## BiSbSeTe2 [R3m, No. 160], two-dimensional structure, 3L
DFT-LDA results
remark: doubtful
VBM depth below vacuum: 5.02 eV

## alpha-PtO2 [P-3m1], sheet, 1 layer
PBE+D3(BJ) results
VBM depth below vacuum: 6.96 eV

## PbSO3 [P21/m], (010) surface, 8.0 Å film
GGA-PBEsol results
VBM depth below vacuum: 5.99 eV

## (010) MgCdZnO3 surface [Cm, No. 8], d_slab = 10.0 Å
HSE06@PBE results
VBM depth below vacuum: 7.09 eV

## (100) ScGaO3 surface [C2/m, No. 12], d_slab = 6.3 Å
GGA-PBEsol results
VBM depth below vacuum: 6.66 eV

## LiAlO2 [P41212], (001) surface, 4.7 Å film
HSE06 hybrid DFT results
VBM depth below vacuum: 7.18 eV

## (100) orthorhombic ZnGeN2 surface, d_slab = 13.6 Å
PBEsol+D3 results
VBM depth below vacuum: 5.43 eV

## (111) Cs2ZrI6 surface [Fm-3m, No. 225], d_slab = 6.7 Å
HSE06@PBE results
VBM depth below vacuum: 6.28 eV

## (11-20) alpha-LiGaO2 surface, d_slab = 4.3 Å
HSE06@PBE results
VBM depth below vacuum: 6.76 eV

## ScAlN2, film with its surfaces parallel to the (11-20) planes, ~8 Å slab cut parallel to {110} of the cubic parent structure, with B occupying the outermost Al sites
GGA-PBEsol results
VBM depth below vacuum: 3.73 eV

## MgV2O6 [C2/m], (010) surface, 6.9 Å film
DFT-LDA results
VBM depth below vacuum: 7.90 eV

## (11-20) In2NP surface [R3m, No. 160], d_slab = 5.7 Å
r2SCAN meta-GGA results
VBM depth below vacuum: 5.18 eV

## (100) GaAlP2 surface [P-4m2, No. 115], d_slab = 9.7 Å
HSE06@PBE results
VBM depth below vacuum: 5.98 eV

## GeBiSbTe4 [R3m, No. 160], two-dimensional structure, 2L
GGA-PBE results
remark: doubtful
VBM depth below vacuum: 4.62 eV

## (11-20) In3PAs2 surface [P3m1, No. 156], d_slab = 6.4 Å
GGA-PBE results
VBM depth below vacuum: 4.93 eV

## orthorhombic GeS [Pnma, No. 62], two-dimensional structure, 2L
DFT-LDA results
VBM depth below vacuum: 4.83 eV
measured: GeS (orthorhombic layered, Pnma): ionisation energy 5.74 eV (XPS)

## BN [P-6m2, No. 187], two-dimensional structure, 1L
DFT-LDA results
VBM depth below vacuum: 6.09 eV

## In2SeS [P-3m1], sheet, 1 layer
PBE+D3(BJ)-ATM results
remark: doubtful
VBM depth below vacuum: 6.30 eV

## (11-20) InAl2N3 surface [P3m1, No. 156], d_slab = 9.8 Å
GGA-PBE results
VBM depth below vacuum: 5.21 eV

## Sc3BiS2Se2Te2, sheet
HSE06 hybrid DFT results
remark: doubtful
VBM depth below vacuum: 6.14 eV

## (010) HfZrO4 surface [P21/c, No. 14], d_slab = 9.8 Å
PBE0@PBE results
VBM depth below vacuum: 9.25 eV

## (11-20) BAlAsBi surface [R3m, No. 160], d_slab = 5.9 Å
PBE+D4 results
VBM depth below vacuum: 4.42 eV

## GeP [C2/m], sheet, 2 layers
PBE+D3(BJ) results
remark: doubtful: the k-mesh, or the interpolation on it, may be too coarse
VBM depth below vacuum: 4.93 eV

## (100) BaBiO2Br surface [I4mm, No. 107], d_slab = 4.1 Å
PBE+D3(BJ) results
VBM depth below vacuum: 5.35 eV

## BiTeCl [P63mc, No. 186], two-dimensional structure, 3L
DFT-LDA results
remark: doubtful
VBM depth below vacuum: 7.04 eV

## (11-20) Si2CGe surface [P3m1, No. 156], d_slab = 6.9 Å
DFT-LDA results
VBM depth below vacuum: 4.53 eV

## (100) CsLiTeO4 surface [I-4, No. 82], d_slab = 12.1 Å
HSE06@PBE results
VBM depth below vacuum: 8.03 eV

## rock-salt NaF [Fm-3m], (001) surface, 7.0 Å film
rSCAN results
VBM depth below vacuum: 7.26 eV

## (010) InGaN2 surface [Cm, No. 8], d_slab = 8.4 Å
PBE0@PBE results
VBM depth below vacuum: 6.57 eV

## (010) CsRbSiBrI5 surface [Imm2, No. 44], d_slab = 4.0 Å
HSE06@PBE results
VBM depth below vacuum: 6.09 eV

## Cd2SSe [P3m1], (11-20) surface, 8.6 Å film
PBE+D3(BJ) results
VBM depth below vacuum: 5.98 eV

## Mg5S3Se2 [Cm], (010) surface, 6.1 Å film
GGA-PBEsol results
VBM depth below vacuum: 5.96 eV